DFT results

At the DFT-PBE level, cubic double perovskite AlO6Sr2Ta shows a G-modulus of 106 GPa and a Young's modulus of 262 GPa.
According to r2SCAN+U, FeNa2O3 [P1, triclinic] has a calculated VBM–CBM gap of 1.02 eV.
At the r2SCAN+U level, Al2B2MnO7 [R-3, rhombohedral] shows an E_f of -2.88 eV/atom.
At the r2SCAN+U level, AsMnO5Sc [C2/c, monoclinic] shows an E_f of -2.42 eV/atom.
Experimentally, CrF6MnRb (cubic, Fd-3m) has a density of 3.768 g/cm³ (X-ray density). At the DFT-PBE level, CrF6MnRb [Imma, orthorhombic] shows a ρ of 3.44 g cm⁻³, a formation energy with respect to competing phases of -18 meV atom⁻¹ and a cohesive energy (E_coh) of 4.38 eV/atom.
According to r2SCAN+rVV10, Br6NbTe2 [P-1, triclinic] has a ρ of 4.69 g cm⁻³, a formation energy with respect to competing phases of 17 meV atom⁻¹ and a cohesive energy (E_coh) of 3.01 eV/atom.
In the lab, B2CaO4 (Pbcn) shows a formation enthalpy of -2031 kJ/mol (298 K). At the hybrid DFT (HSE06) level, B2CaO4 [I-4, tetragonal] shows an E_f of -2.74 eV/atom.
According to hybrid DFT (HSE06), (C3H3N3)2(I2) [P-1, triclinic] has a calculated VBM–CBM gap of 3.58 eV.
According to DFT-PBE, LuIrAl [Pnma] has an E_f of -0.96 eV/atom.
According to DFT (r2SCAN), Ba5Bi3 [P63/mcm, hexagonal] (spin-paired calculation) has a volume of 45.5 Å3/atom.
According to hybrid DFT (HSE06), AuF6Na [R-3, rhombohedral] has a calculated direct gap Eg^dir of 4.54 eV.
At the DFT (r2SCAN) level, Mg2Pd3Y [P-3m1, trigonal] shows a volume of 17.9 Å3/atom.
In experiments on K2O3Ti (Cmcm), the density is 3.1 g/cm³ (orthorhombic, 298 K). According to r2SCAN+rVV10, K2O3Ti [Cmcm, orthorhombic] has a ρ of 3.09 g cm⁻³, a formation energy with respect to competing phases of -61 meV atom⁻¹ and a cohesive energy (E_coh) of 5.25 eV/atom.
At the r2SCAN+D4 level, Ge3SbTe2 [R3m] shows a ρ of 5.87 g cm⁻³, a formation energy with respect to competing phases of 65 meV atom⁻¹ and a DOS at EF of 0.08 per eV per atom.
According to rev-vdW-DF2, I2La2Sn [R-3m, rhombohedral] has a magnetization M of 0.00 μB/atom.
According to r2SCAN+rVV10, K2O6SnTe [P-31c, trigonal] has a volume of 15.4 Å3/atom.
According to r2SCAN+U, CaMnO6Tc2 [Pmn21, orthorhombic] has a volume of 11.2 Å3/atom.
At the r2SCAN+rVV10 level, rock salt MnN shows a magnetization M of 0.00 μB/atom.
At the DFT-PBE level, Hf2IrGe [Amm2] shows a ρ of 13.81 g cm⁻³, a formation energy with respect to competing phases of 21 meV atom⁻¹, a cohesive energy (E_coh) of 6.77 eV/atom and a DOS at EF of 0.45 per eV per atom.
Experiment gives F6Fe2Li (P42nm) a volume of 11.34 Å³/atom (diffraction). At the r2SCAN+U level, F6Fe2Li [I212121, orthorhombic] shows a volume of 15.3 Å3/atom.
At the r2SCAN+rVV10 level, Ta2NiB2Se [Pmmn] shows a ρ of 11.35 g cm⁻³, a formation energy with respect to competing phases of 192 meV atom⁻¹, a cohesive energy (E_coh) of 6.74 eV/atom and a DOS at EF of 0.41 per eV per atom.
According to r2SCAN+U, AgCl6Cs2Mn [I4/mmm, tetragonal] has a site magnetic moment (max.) of 4.17 μ_B, a μ0M of 0.17 T, an unsigned degree of spin polarisation at EF of 100 % and an energy of the lowest non-ferromagnetic order relative to the ferromagnetic state of 48 meV per magnetic atom.
According to DFT (r2SCAN), As4Li3Ti3 [P-3m1, trigonal] has a ρ of 4.85 g cm⁻³, a formation energy with respect to competing phases of 116 meV atom⁻¹, a cohesive energy (E_coh) of 3.87 eV/atom and a DOS at EF of 0.30 per eV per atom.
At the DFT-PBEsol level, Al2CsO4Tl [C2, monoclinic] shows a volume of 16.5 Å3/atom.
At the DFT (r2SCAN) level, Na2RuTaO6 [P21/c] shows a volume of 11.2 Å3/atom.
At the DFT-PBE level, Ir3Sb4U3 [I-43d, cubic] shows a ρ of 13.21 g cm⁻³, a formation energy with respect to competing phases of -54 meV atom⁻¹, a cohesive energy (E_coh) of 5.63 eV/atom and a DOS at EF of 1.60 per eV per atom.
At the DFT (r2SCAN) level, Ag4GePr [R3m, rhombohedral] shows a volume of 20.1 Å3/atom.
According to DFT-PBE, Ti5FeTe2 [I4/mcm] has a magnetization M of 0.00 μB/atom.
Experiment gives CsAg3S2 (C2/m) a volume of 24.09 Å³/atom (diffraction). According to DFT-PBE, CsAg3S2 [C2/m] has a volume of 25.2 Å3/atom.
At the DFT (r2SCAN) level, LaNiO4Sr [Cmcm, orthorhombic] shows a site magnetic moment (max.) of 0.82 μ_B, a μ0M of 0.00 T and an energy of the lowest non-ferromagnetic order relative to the ferromagnetic state of -11 meV per magnetic atom.
At the r2SCAN+rVV10 level, Ba2BiInS5 [Cmc21, orthorhombic] shows a G-modulus of 23 GPa and a Young's modulus of 60 GPa.
According to DFT (r2SCAN), FeMnPd2 [I4/mmm, tetragonal] has a ρ of 9.33 g cm⁻³, a formation energy with respect to competing phases of 63 meV atom⁻¹, a cohesive energy (E_coh) of 4.30 eV/atom and a DOS at EF of 0.52 per eV per atom.